r2SCAN+rVV10 predicts that Heusler MnRh2Sn [Fm-3m, No. 225] has a net moment of 1.26 μB/atom. Experimentally, MnRh2Sn (Fm-3m) has a saturation moment per atom of 0.775 μB (Heusler, 5 K).

PBE0 gives Sr2Mn2O5 [Pbam, No. 55] (spins alternating (100) planes) a net moment of 0.00 μB/atom.

DFT-PBEsol gives cubic Heusler Ni2MnGa (+0.75% uniaxial strain along [111]) a net moment of 1.01 μB/atom. Experiment gives unstrained Ni2MnGa (Fm-3m) a saturation moment per atom of 1.05 μB.

optB88-vdW gives ferrite (iron) a net moment of 2.20 μB/atom. Experimentally, Fe (Im-3m) has a saturation moment per atom of 2.22 μB (magnetization).

DFT (LDA) predicts that VTa2NbS8 [Pmmm, No. 47] has a net moment of 0.04 μB/atom.

rev-vdW-DF2 predicts that CrTaTe4 [P2/m, No. 10] has a net moment of 0.42 μB/atom.

MS2 predicts that SnReS2Se2 [P3m1, No. 156] has a net moment of 0.15 μB/atom.

PBE+U gives BiFe3F12 [Im-3m, No. 229] a net moment of 0.31 μB/atom.

DFT (LDA) predicts that a sheet of NiO (on the lattice of SnO) has a net moment of 0.08 μB/atom.

rSCAN gives BaTi2HfO6 [R32, No. 155] (at 6 GPa) a net moment of 0.18 μB/atom.

DFT-PBE gives VTaO4 [Cmmm, No. 65] (+1% biaxial strain in the (100) plane) a net moment of 0.33 μB/atom.

DFT-r2SCAN gives CaNi4O7 [C2/c, No. 15] a net moment of 0.00 μB/atom.

DFT-PBE predicts that LuAg2FeO4 [C2/m, No. 12] has a net moment of 0.62 μB/atom.

DFT (LDA) gives cobalt gallate [Fd-3m, No. 227] (remark: not the ground state) a net moment of 0.43 μB/atom.

DFT-PBEsol gives FeCoB2 [Pmn21, No. 31] a net moment of 0.28 μB/atom.

RPBE gives Mn4HgO8 [C2/m, No. 12] a net moment of 0.00 μB/atom.

DFT-PBE gives Ru3HgC [Pm-3m, No. 221] (-3% uniaxial strain along [110], other dimensions held) (remark: doubtful) a net moment of 0.03 μB/atom.

DFT-PBEsol gives AuMnSb [P4/nmm, No. 129] a net moment of 1.14 μB/atom.

PBE+U predicts that CdCoPO5 [C2, No. 5] has a net moment of 0.17 μB/atom.

DFT (LDA) predicts that La2Mn2O3Se2 [I4/mmm, No. 139] (-3% uniaxial strain along [100], other dimensions held) has a net moment of 0.00 μB/atom.

DFT-r2SCAN gives VSiC2 [P3m1, No. 156] (on the lattice of NbSiC2) a net moment of 0.25 μB/atom.

DFT (LDA) predicts that Hf2CoNiSi2 [R3m] (+0.5% uniaxial strain along [0001]) has a net moment of 0.00 μB/atom.

DFT (LDA) gives PtIrAgCu [P3m1] (remark: doubtful) a net moment of 0.00 μB/atom.

DFT-PBEsol predicts that Y2MnFeO6 [P-6m2, No. 187] (at 16 GPa) (remark: not the ground state) has a net moment of 0.72 μB/atom.

vdW-DF-cx gives CdCl2-type cobalt dichloride (+1.6% uniaxial strain along [11-20]) a net moment of 1.00 μB/atom.

PBEsol+U predicts that HfWTi2O8 [Cmmm, No. 65] has a net moment of 0.16 μB/atom.

DFT-PBE predicts that TiFe3Co2 [Cmmm, No. 65] (-2% biaxial strain in the (010) plane) (remark: doubtful) has a net moment of 1.50 μB/atom.

LAK gives Cs2CuF4 [I4/mmm, No. 139] a net moment of 0.14 μB/atom.

DFT-PBEsol gives Ni2MnTl [Fm-3m] a net moment of 1.07 μB/atom.

DFT (LDA) gives MnFeNi2 [Imm2, No. 44] a net moment of 0.00 μB/atom.

DFT-PBEsol gives MnCoPd3Cu3 [P-4m2] a net moment of 0.83 μB/atom.

HSEsol gives MgHg2CoO4 [Cm, No. 8] a net moment of 0.00 μB/atom.